Computed values

MACE-MPA-0 (machine-learned potential) run on cubic AgCuPdSn (F4̄3m, #216) finished: cell volume per atom = 16.8 A^3/atom
PBE+U run on orthorhombic CsF₅MnPt (Imma, #74) finished: cell volume per atom = 18.3 A^3/atom
PBE+D3(BJ) run on purple plague (Al₂Au) (Fm3̄m, #225), [001] axis strained uniaxially by -1.6% finished: cell volume per atom = 17.9 A^3/atom; vs experiment: unstrained Al2Au (Fm-3m): volume 18.00 Å³/atom (diffraction)
PET-OMat-S (machine-learned potential) run on monoclinic AgTa₃W₄ (Pm, #6), P = 10 GPa finished: cell volume per atom = 16.3 A^3/atom
DFT (LDA) run on rhombohedral HgPbSSe (R3m, #160), P = 2 GPa finished: cell volume per atom = 22.7 A^3/atom
DFT-PBE run on cubic SrVO3 (Pm-3m), at 12 GPa finished: cell volume per atom = 10.9 A^3/atom; vs experiment: SrVO3 (Pm-3m) at ambient pressure: volume 11.33 Å³/atom (diffraction)
DFT-PBE run on Ba2TiSnO6 (Fm-3m) finished: cell volume per atom = 13.9 A^3/atom
DFT-PBE run on FeCo2Sn3 (Cmmm) (remark: doubtful) finished: cell volume per atom = 17.9 A^3/atom
DFT-PBE run on tetragonal Ca₂CuO₄Sb (P4/mmm, #123) finished: cell volume per atom = 14.0 A^3/atom
PET-OMat-S (machine-learned potential) run on monoclinic IrPdPt₂Si₄ (Pm, #6) finished: cell volume per atom = 15.0 A^3/atom
PBE+D3(BJ) run on trigonal Mo₂S₇SeTa₂ (P3m1, #156) finished: cell volume per atom = 18.4 A^3/atom
PET-OMat-S (machine-learned potential) run on monoclinic Ge₂N₄Si (P2₁/m, #11), P = 8 GPa finished: cell volume per atom = 11.5 A^3/atom